Computed values

[revTPSS] CsCl-type ScRu: atomic volume = 16.1 Å³ per atom [experiment: volume = 16.43 Å³/atom (diffraction)]
[PBE] AuAgSn8 (space group C222, No. 21): atomic volume = 26.9 Å³ per atom